crystal, symmetry, system, experiment, theory, result
4H-CGe, -, uniaxially strained by -4.5% along [0001], -, GW (G0W0 from PBEsol), theoretical minimum direct band gap 3.459 eV
Au2Li2SSe, #12, "biaxial ε_∥ = -0.5%, (010) plane", -, HSE06, theoretical minimum direct band gap 2.412 eV; E_strain 0.180 meV/atom; mean biaxial stress (tension positive) -0.217 GPa
RbZn4As3, P4/mmm, +1% biaxial strain in the (001) plane, "unstrained RbZn4As3 (P4/mmm): band gap = 0.58 eV (polycrystal, Arrhenius fit of intrinsic resistivity above 595 K)", HSE06, theoretical minimum direct band gap 0.449 eV
GeO6PbTe, #149, -, -, AM05, theoretical minimum direct band gap 2.293 eV
GeO8Pb5, #2, "+2% (001) biaxial strain, out-of-plane dimension fixed", -, HSE06, theoretical minimum direct band gap 3.407 eV
Cs2HfK2S4, #21, -, -, r2SCANh, theoretical minimum direct band gap 3.708 eV
C4H20Cl6Ir2O6, #2, at 2 GPa, -, optB86b-vdW, theoretical minimum direct band gap 2.099 eV
NaCuBi2O2S2, P-4m2, -, -, PBEsol+D3(BJ), theoretical minimum direct band gap 0.797 eV
Pt2Se6Sn, #12, uniaxially strained by +0.5% along [010], -, LDA, theoretical minimum direct band gap 0.937 eV
BeCd3S2Se2, #160, -, -, HSE06, theoretical minimum direct band gap 1.929 eV
Bi4Br3Ca4IO8, #8, "-1.5% (010) biaxial strain, out-of-plane dimension fixed", -, HSE06, theoretical minimum direct band gap 4.371 eV
CaS2, #33, -, -, r2SCAN+D3(BJ), theoretical minimum direct band gap 2.490 eV
Ba2CdO3, #139, lattice parameters set to Sr2CdO3 values, -, TASK, theoretical minimum direct band gap 3.596 eV
C6H6N4O2, #2, at 6 GPa, -, DD-r2SCANH, theoretical minimum direct band gap 5.167 eV
Br2La2Sn, #166, lattice parameters set to La2SnI2 values, -, HSE06+D3, theoretical minimum direct band gap 1.004 eV
As2BaGeO8, #12, "biaxial ε_∥ = -0.8%, (001) plane", -, vdW-DF, theoretical minimum direct band gap 3.123 eV